Calculated properties

Formula, Symmetry, System, Functional, Remark, Result, expt.
W2Se3S, Cm, -3% biaxial strain in the (100) plane, r2SCAN+rVV10, doubtful, electron effective mass 0.45 m_e, -
fluorite-type strontium chloride, -, +2.25% shear deformation between [110] and [001], DFT-PBE, -, average nearest-neighbor distance 3.027 angstrom; minimum first-shell distance around Sr 3.027 angstrom; d_max from Sr to its first coordination shell 3.073 angstrom, -
HfFeIn, P21/m, -, DFT-PBE, -, magnetic moment per atom 0.00 μB per atom, -
tetragonal sodium lanthanum titanate, I-42m, (001) plane strained biaxially by +1.2%, DFT-PBEsol, -, ε_⊥ (normal to the (001) plane) -0.804 %, -
monoclinic ZrTi3Si4, Pm, (001) plane strained biaxially by -1%, DFT (r2SCAN), -, unit-cell parameter a 5.034 angstrom; cell length b 3.638 angstrom; c lattice constant 6.711 angstrom; mass per unit volume 4.692 g/cm^3; average nearest-neighbor distance 2.493 angstrom; minimum first-shell distance around Ti 2.557 angstrom, -
tetragonal ZrV4N5, I4/mmm, -, DFT-PBE, -, density of states N(E) averaged over approximately E_F ± 0.2 eV 0.650 states/eV per atom, -
CaCu5-type lanthanum pentanickel, -, -, DFT-PBEsol, -, atomic volume 13.7 Å^3/atom, volume = 14.46 Å³/atom (diffraction)
tetragonal hafnium titanate, P-421m, with the lattice vectors of HfSnO4, r2SCANh, -, computed E_g^dir 3.537 eV, -